At the DFT-PBEsol level, CoAg₇ (space group I4/mmm) shows a formation energy of 0.19 eV atom⁻¹.
At the rVV10 level, XeBr2 (space group I4/mmm) shows a formation energy of -0.16 eV atom⁻¹.
At the DFT-r2SCAN level, GaAl4As4Sb (space group Imm2) shows a formation energy of -0.51 eV atom⁻¹.
At the optPBE-vdW level, IrRhPt₄Al₈ (space group P2/m) shows a formation energy of -1.01 eV atom⁻¹.
At the DFT-PBEsol level, NbMoTi₂O₈ (space group C222) shows a formation energy of -2.67 eV atom⁻¹.
According to PET-OMat-S (machine-learned potential), Ca₂MgSe₃ (space group Immm) has a formation energy of -1.73 eV atom⁻¹.
According to SCAN, Mg₂BeCd₂HgSe₆ (space group Pm) has a formation energy of -0.86 eV atom⁻¹.
According to r2SCAN+rVV10, WMo₂Ni (space group R3̄m) has a formation energy of 0.39 eV atom⁻¹.
According to rev-vdW-DF2, GaAlPBi (space group Pmn2₁) has a formation energy of -0.11 eV atom⁻¹.
At the r2SCAN+D3(BJ) level, MoSeTe (space group P-1) (remark: doubtful: it includes the strain energy of another functional's geometry) shows a formation energy of -0.51 eV atom⁻¹.
According to MS1, Ca2VO3 (space group Immm) (remark: doubtful: it includes the strain energy of another functional's geometry) has a formation energy of -2.72 eV atom⁻¹.
At the DFT (LDA) level, iron platinum (FePt) (space group Pm3̄m) (remark: not the ground state; doubtful: it includes the strain energy of another functional's geometry) shows a formation energy of 0.08 eV atom⁻¹. In experiments on FePt (P4/mmm), the formation enthalpy is -46 kJ/mol, or -0.2384 eV/atom (high-temperature direct synthesis calorimetry).
According to TM, PtNi₇ (space group Cmmm) (remark: doubtful: it includes the strain energy of another functional's geometry) has a formation energy of -0.03 eV atom⁻¹.
According to MACE-MPA-0 (machine-learned potential), WFeRu₆ (space group P4/mmm) (remark: not the ground state) has a formation energy of 0.08 eV atom⁻¹.
At the OFR2 level, Fe₃Al₂ (space group Fdd2) (remark: doubtful: it includes the strain energy of another functional's geometry) shows a formation energy of -0.18 eV atom⁻¹.
According to SOGGA, CdHgZn₂S₄ (space group I4̄2m) (remark: doubtful: it includes the strain energy of another functional's geometry) has a formation energy of -0.55 eV atom⁻¹.
At the DFT-r2SCAN level, SrSc₄Ga₅ (space group P4/mmm) shows a formation energy of -0.58 eV atom⁻¹.
According to DFT-r2SCAN, Co4PtNi (space group P-6m2) has a formation energy of -0.01 eV atom⁻¹.
At the DFT-r2SCAN level, ScRhPb (space group Pnma) shows a formation energy of -0.60 eV atom⁻¹.
According to DFT (LDA), LaCoSb (space group I4₁md) has a formation energy of -0.66 eV atom⁻¹.
At the WC level, K₂AgF₃ (space group P3̄m1) shows a formation energy of -2.24 eV atom⁻¹.
According to WC, gamma-Ti3O5 (space group C2/c) has a formation energy of -3.16 eV atom⁻¹. In the lab, Ti3O5 (C2/m) shows a formation enthalpy of -2459.4 kJ/mol (298 K).
At the DFT-PBEsol level, PdSi₂ (space group Pnnm) shows a formation energy of -0.32 eV atom⁻¹.
At the SOGGA level, CoNiPt₂ (space group P6̄m2) shows a formation energy of -0.02 eV atom⁻¹.
At the DFT-PBEsol level, Cs₂Na₂HfSe₄ (space group C222) shows a formation energy of -1.23 eV atom⁻¹.
At the SCAN level, hexagonal hafnium diboride shows a formation energy of -1.04 eV atom⁻¹. In experiments on HfB2 (P6/mmm), the formation enthalpy is -328.9 kJ/mol (hexagonal, 298 K).
According to DFT-r2SCAN, LaPdIn₂Si (space group I4mm) has a formation energy of -0.72 eV atom⁻¹.
At the PET-MAD-S 1.6 (machine-learned potential) level, BaSbAs (space group P2₁/m) shows a formation energy of -0.96 eV atom⁻¹.
According to r2SCAN+SOC, tantalum arsenide (TaAs) (space group Cmcm) has a formation energy of -0.54 eV atom⁻¹.
At the DFT-PBEsol level, Ta₄ZnTlC₂ (space group P6̄m2) shows a formation energy of -0.37 eV atom⁻¹.
According to DFT-PBEsol, Co₄In₃Ni₃ (space group P3m1) has a formation energy of 0.40 eV atom⁻¹.
According to rVV10, Ge₆H₂₂N₂O₆P₂ (space group P2₁/c) has a formation energy of -0.48 eV atom⁻¹.